{"compound": "anti-CdCl2-type Cs2O", "space_group": "R-3m", "system": "under 1.5 GPa", "experiment": "Cs2O (R-3m) at ambient pressure: smallest direct gap 2.2 eV (powder, 4.2 K, optical absorption)", "method": "HSE06@PBE", "calculated Eg (direct) [eV]": 3.651}
{"compound": "Na2Te", "space_group": "Fm-3m", "system": "-1.6% uniaxial strain along [110]", "method": "WC", "calculated Eg (direct) [eV]": 2.003}
{"compound": "ordered In0.5Al0.5N", "space_group": "R-3m", "system": "shear strain of +1.12% between the [1-100] and [0001] directions", "experiment": "In0.5Al0.5N (alloy, wurtzite, P63mc): optical gap 2.56 eV (film, sputtered on sapphire, degenerate n-type 10^20-10^21 cm-3, Burstein-Moss shifted)", "method": "DFT-LDA", "calculated Eg (direct) [eV]": 2.125}
{"compound": "InP", "system": "under 1.5 GPa", "experiment": "InP (zincblende, F-43m) at ambient pressure: band gap 1.34 eV (300 K, direct)", "method": "GW (G0W0@LDA)", "calculated Eg (direct) [eV]": 1.368}
{"compound": "ZnO", "experiment": "band gap 3.44 eV (wurtzite, direct, low temperature)", "method": "GW (G0W0@PBE)", "calculated Eg (direct) [eV]": 1.855}
{"compound": "AlScIn2N4", "space_group": "R-3m", "method": "r2SCAN meta-GGA", "calculated Eg (direct) [eV]": 2.272}
{"compound": "MgO", "space_group": "Fm-3m", "system": "at 12 GPa", "experiment": "MgO (Fm-3m) at ambient pressure: band gap 7.77 eV", "method": "HSEsol", "calculated Eg (direct) [eV]": 7.144}
{"compound": "RuSe2", "space_group": "Pa-3", "method": "HSE06 hybrid DFT", "calculated Eg (direct) [eV]": 1.218}
{"compound": "rock salt BaS", "space_group": "Fm-3m", "experiment": "smallest direct gap 3.94 eV (NaCl type, single crystal, 2 K, direct gap at X point)", "method": "PBE+D3(BJ)", "calculated Eg (direct) [eV]": 2.236}
{"compound": "AlN", "experiment": "band gap 6.3 eV (direct)", "method": "AM05", "calculated Eg (direct) [eV]": 4.178}
{"compound": "alpha-GeTe", "space_group": "R3m", "method": "B3LYP", "calculated Eg (direct) [eV]": 1.599}
{"compound": "CaF2", "space_group": "Fm-3m", "system": "+1.5% uniaxial strain along [001]", "experiment": "unstrained CaF2 (Fm-3m): smallest direct gap 12.1 eV (far-UV reflectance)", "method": "HSE06@PBE", "calculated Eg (direct) [eV]": 9.690}
{"compound": "ordered ZnS0.5Te0.5", "space_group": "P3m1", "method": "DFT-LDA", "calculated Eg (direct) [eV]": 0.272}
{"compound": "ordered Sn0.25Si0.75", "space_group": "P3m1", "method": "DFT (PBE)", "remark": "doubtful: the gap is so narrow that the bands may be crossed or inverted", "calculated Eg (direct) [eV]": 0.036}
{"compound": "BeTe", "space_group": "F-43m", "experiment": "smallest direct gap 4.1 eV (zinc blende, 300 K, optical reflection)", "method": "HSEsol", "calculated Eg (direct) [eV]": 4.478}
{"compound": "Al2GaNP2", "space_group": "P3m1", "method": "PBE0", "calculated Eg (direct) [eV]": 1.600}